Compound  Space group  Case  experiment  Method  Result
CaAuSb  No. 186  -  CaAuSb (P63/mmc): volume 23.85 Å³/atom (diffraction)  r2SCAN  V/N 25.1 A^3/atom
KCuCl2  No. 122  -  -  AM05+U  mean clamped-ion dielectric constant 3.097; mean long-wavelength refractive index 1.760
ordered WS0.75Se1.25  No. 156  under biaxial strain of -1.2% in the (0001) plane  -  rVV10  strain energy per atom 4.307 meV per atom; mean in-plane normal stress in the tension-positive convention -2.887 GPa
Ga2BP3  Cmc21  -  -  r2SCAN  effective mass of electrons 0.30 m₀
MgCu2In2S5  No. 8  under biaxial strain of +3% in the (010) plane  -  r2SCAN  strain energy per atom 14.25 meV per atom; mean in-plane normal stress in the tension-positive convention 3.469 GPa
Sn3Ge2C  I-4m2  -2% uniaxial strain along [001]  -  r2SCAN  length of lattice vector a 4.095 angstrom; lattice constant c 17.08 angstrom; theoretical density 5.951 g/cm³; mean nearest-neighbour (NN) spacing 2.458 angstrom; shortest Sn nearest-neighbour distance 2.333 angstrom; d_max from Sn to its first coordination shell 2.586 angstrom
GaAsO4  No. 20  -  -  HSE06+BSE  binding energy of the lowest zero-momentum exciton 0.995 eV; BSE refractive index at 589 nm 1.772
ClF  No. 14  -  -  HSE06+D3  V/N 21.4 A^3/atom
Nb2GeC MAX phase  -  -  -  r2SCAN  e-ph resistivity at room temperature (I ∥ ab) 22.14 μΩ-cm; phonon contribution to the c-axis resistivity at room temperature 16.91 μΩ-cm; λ 0.408; electron mean free path (EMFP) at room temperature 7.835 nm
AuAg2  C2/m  -  -  PBEsol  V/N 16.8 A^3/atom
ordered Sn0.5Si0.5C3  No. 156  -  -  GFN1-xTB (tight binding)  minimum optical phonon frequency ω_min at the Γ point (imaginary modes negative) 68.50 cm⁻¹
LaTiPt2Zn  I-4m2  -  -  PBEsol+DMFT  calculated VBM–CBM gap 0.00 eV